Calculated properties

When NaV3P3O12 (Ima2) is calculated with r2SCAN meta-GGA, the volume is 12 Å³/atom. Experimentally, NaV3P3O12 (Imma) has a volume of 11.77 Å³/atom (diffraction).

When the (010) surface of TaPt3 (Pmmn) (ending in half a plane of Pt over TaPt) is calculated with r2SCAN meta-GGA, the WF is 4.8 eV.

When HgAs2(0001) (P-3m1) (top layer As, then As, from the bulk band edges) is calculated with r2SCAN+rVV10, the conduction band minimum below the vacuum level is 4.4 eV.

We ran HSE06 hybrid DFT on the point defect Cl_O in Ti5Pb5O14 (P1) (at (0.42, 0.78, 0.89), Wyckoff 1a) (remark: further charges may be stable) and found that its transition level ε(+/0) measured from the VBM is 0.59 eV and its transition level ε(+/0) measured down from the CBM is 0.79 eV.

We ran r2SCAN meta-GGA on NaIO2F2(111) (Cmcm) (top layer a half layer of NaF2, then O) and found that its outward relaxation of surface Na atoms relative to the slab center is -0.70 Å.

We ran PBE0 on the point defect v_Si in HfSiO4 (I41/amd) (remark: v_Si(0) can rearrange into a lower defect; v_Si can rearrange into a lower defect) and found that its transition level ε(0/−) measured from the VBM is 2.68 eV.

We ran r2SCAN+rVV10 on a statistically disordered mixed crystal of Cd0.75Mg0.25GeAs2 (I-42d) and found that its average nearest-neighbor distance d(Cd–As) is 2.64 Å and its average nearest-neighbor distance d(Mg–As) is 2.60 Å.

We ran r2SCAN with HSE06 band edges on the point defect Li_Sr in NiSrF6 (R-3m) (at the defect's most favorable μ limit) and found that its formation energy with the Fermi level at midgap is 2.29 eV.

When AgGeSiP3(100) (Cm) (top layer Ge, then P) is calculated with r2SCAN meta-GGA, the WF is 5.4 eV.

We ran r2SCAN with HSE06 band edges on K on In's site in ZnInGaO4 (R3m) (remark: further charges may be stable) and found that its no. of unpaired e⁻ (charge -1) is 1 and its no. of unpaired e⁻ (charge -2) is 0.00.

When the point defect N_S in Ga2Ag2Se3S (C2) is calculated with HSE06 hybrid DFT, the transition level ε(0/−) measured from the VBM is 0.35 eV and the transition level ε(0/−) measured down from the CBM is 1.29 eV.

When ilmenite-type TiZnO3(0001) (top layer Zn, then 3 O, from the bulk band edges) is calculated with HSE06 hybrid DFT, the ionization energy is 7.3 eV.

We ran HSE06 hybrid DFT on the point defect F_Se in ZnSe and found that its transition level ε(+/−) measured from the VBM is 2.13 eV and its transition level ε(+/−) measured down from the CBM is 0.28 eV.

When the (001) surface of CeB2O4Cl (P-1) (ending in Cl over Ce) is calculated with r2SCAN+U, the direction-averaged surface stress (tensile positive) is 0.3 N/m.

We ran r2SCAN meta-GGA on Ru3Ca2O8(110) (C2/m) (top layer O, then O and Ca) and found that its calculated band gap at the surface is 0.37 eV.

When CuBiO2(111) (C2/m) (top layer O, then O and Bi2Cu2) is calculated with r2SCAN meta-GGA, the occupied surface-state level above the bulk VBM is 0.22 eV and the direction-averaged surface stress (tensile positive) is 1.1 N/m.